Simulation summary

| compound | symmetry | system | theory | remark | result | lab value |
|---|---|---|---|---|---|---|
| MgO | - | (001) film, about 8 Å thick, with Ni for the outermost Mg | DFT-PBEsol | - | net magnetic moment μ 0.43 μB per atom | - |
| CrCo | P4/mmm | (1 1 0) face, 3.5 Å film | DFT-PBE | doubtful | density of states within about 0.2 eV of the Fermi energy 1.437 states/eV per atom | - |
| Si₃C₂Ge | I4̄m2 | (1 0 0) face, 4.9 Å film | DFT-PBE | - | average nearest-neighbor distance ⟨dNN⟩ 1.961 Å; separation of the film's two opposite outermost atomic planes 4.672 Å; separation of the closest pair of atoms 1.833 Å | - |
| MgZn₃O₄ | Pm3̄m | - | DFT-PBEsol | - | theoretical energy gap 1.10 eV | Mg0.25Zn0.75O (alloy, wurtzite, P63mc): band gap = 3.8 eV (film, 300 K, optical absorption) |
| TaW₂Ru₉ | P3̄m1 | - | PET-OMat-S (machine-learned potential) | - | bulk modulus K 280 GPa | - |
| WMoN2 | Cm | neutral Mo vacancy (site 2 of 2), 24-atom cell | DFT-PBEsol | - | mean radial displacement of the defect's first coordination shell (positive outward) 0.026 Å; maximum displacement of a host atom from its unrelaxed position 0.106 Å | - |
| NiAs-type titanium monosulfide | - | - | DFT-r2SCAN | - | volume 14.8 A^3/atom | volume = 15.18 Å³/atom (diffraction) |
| Hf₅C₂N₃ | I4/mmm | (1 1 0) face, 4.5 Å film | DFT-PBEsol | - | density of states within about 0.2 eV of the Fermi energy 0.379 states/eV per atom | - |
| SnPt₂S₆ | C2/m | 2D slab, 1 layer | r2SCAN+D3(BJ) | - | cleaving energy 0.32 J/m2 | - |
| Hg5SSe4 | R3m | (11-20) surface, 8.6 Å film | WC | doubtful: it includes the strain energy of another functional's geometry | surface energy σ 0.16 J/m2 | - |
| HfSn3S8 | P-3m1 | - | r2SCAN+rVV10 | - | volume 23.0 A^3/atom | - |
| Al₃AsSb₂ | P3m1 | (112̄0) face, 4.2 Å film | DFT-PBEsol | - | electron affinity (EA) 3.79 eV | - |
| PtPdSi₂ | Pmc2₁ | - | DFT (LDA) | - | density of states within about 0.2 eV of the Fermi energy 0.247 states/eV per atom | - |
| InGaAlP₃ | Cm | - | DFT-PBEsol | - | theoretical energy gap 1.42 eV | - |
| CdZnNF | P3m1 | (112̄0) face, 6.8 Å film | SevenNet-0 (machine-learned potential) | - | surface energy σ 0.44 J/m2 | - |
| CoCu | P6̄m2 | (112̄0) face, 6.2 Å film | DFT-PBE | - | work function Φ 4.49 eV | - |